{"compound": "Y2TaPdS6", "space_group": "P21/c", "method": "r2SCAN+rVV10", "formation enthalpy [eV/atom]": -1.6}
{"compound": "TaSiO4", "space_group": "C2/m", "method": "r²SCAN", "formation enthalpy [eV/atom]": -2.9}
{"compound": "ThZr3Pt4", "space_group": "Pmm2", "method": "r²SCAN", "formation enthalpy [eV/atom]": -1.2}
{"compound": "ZnTc4W2Hf3", "space_group": "P4/mmm", "method": "r²SCAN", "formation enthalpy [eV/atom]": -0.3}
{"compound": "CoHfErSi2", "space_group": "C2/m", "system": "no spin", "method": "r²SCAN", "formation enthalpy [eV/atom]": -0.8}
{"compound": "AlInCuTe4", "space_group": "Pmma", "method": "r2SCAN+rVV10", "formation enthalpy [eV/atom]": -0.3}
{"compound": "HfRu2Se6", "space_group": "Pnnm", "method": "r2SCAN+rVV10", "formation enthalpy [eV/atom]": -0.6}
{"compound": "Sc8O7", "space_group": "P2/c", "method": "r²SCAN", "formation enthalpy [eV/atom]": -2.9}
{"compound": "Sn3CuFe2Hf3", "space_group": "P-62m", "method": "r²SCAN", "formation enthalpy [eV/atom]": -0.2}
{"compound": "aluminium oxychloride", "space_group": "Pmmn", "method": "SCAN", "formation enthalpy [eV/atom]": -2.7, "lab value": "formation enthalpy = -794.8 kJ/mol (powder, 298 K, solution calorimetry)"}
{"compound": "Mg2Fe2SnGe", "space_group": "P4mm", "method": "GGA-PBEsol", "formation enthalpy [eV/atom]": -0.1}
{"compound": "C3HBN", "space_group": "P-3m1", "method": "r2SCAN+rVV10", "formation enthalpy [eV/atom]": -0.5}
{"compound": "InIrO", "space_group": "P-3", "method": "r²SCAN", "formation enthalpy [eV/atom]": -1.0}
{"compound": "V3In2Sn5", "space_group": "P6/mmm", "method": "r²SCAN", "formation enthalpy [eV/atom]": 0.1}
{"compound": "Al5Cr8Th2Y2GeC6", "space_group": "Amm2", "method": "r²SCAN", "formation enthalpy [eV/atom]": -0.3}
{"compound": "GaPdTa", "space_group": "F-43m", "method": "r²SCAN", "formation enthalpy [eV/atom]": -0.3}
{"compound": "Ir6SrBaNaKGe6", "space_group": "Pmm2", "method": "r²SCAN", "formation enthalpy [eV/atom]": -0.6}
{"compound": "AgRuO(PO4)", "space_group": "Pnna", "method": "HSE06+D3", "formation enthalpy [eV/atom]": -1.4}
{"compound": "Ce2Cl4F", "space_group": "Ama2", "method": "r2SCAN+U", "formation enthalpy [eV/atom]": -2.9}
{"compound": "Pb2F3", "space_group": "Im-3m", "method": "r2SCAN+rVV10", "formation enthalpy [eV/atom]": -2.1}
{"compound": "Nb2S5", "space_group": "P21/m", "method": "r2SCAN+rVV10", "formation enthalpy [eV/atom]": -1.1}
{"compound": "ZnScO", "space_group": "P3", "method": "r²SCAN", "formation enthalpy [eV/atom]": -2.2}
{"compound": "ZrCr2NiO6", "space_group": "P-1", "method": "r2SCAN+U", "formation enthalpy [eV/atom]": -2.5}
{"compound": "LaRhB", "space_group": "R3m", "method": "r²SCAN", "formation enthalpy [eV/atom]": -0.5}
{"compound": "BiGa5P4", "space_group": "Pca21", "method": "r2SCAN+rVV10", "formation enthalpy [eV/atom]": -0.4}
{"compound": "VHf2", "space_group": "P-3m1", "method": "r2SCAN+D4", "formation enthalpy [eV/atom]": 0.1}
{"compound": "CuZr2Si", "space_group": "I41md", "method": "r²SCAN", "formation enthalpy [eV/atom]": -0.6}
{"compound": "HfGe2N4", "space_group": "P-3m1", "method": "r²SCAN", "formation enthalpy [eV/atom]": -0.7}
{"compound": "barium dimolybdate", "space_group": "P-1", "method": "r²SCAN", "formation enthalpy [eV/atom]": -2.5}
{"compound": "NiW2O6", "space_group": "Immm", "method": "r2SCAN+U", "formation enthalpy [eV/atom]": -1.9}
{"compound": "MgFe2C4O12", "space_group": "P-1", "method": "r2SCAN+U", "formation enthalpy [eV/atom]": -1.7}
{"compound": "AlSc4LiS8", "space_group": "F-43m", "method": "r²SCAN", "formation enthalpy [eV/atom]": -2.0}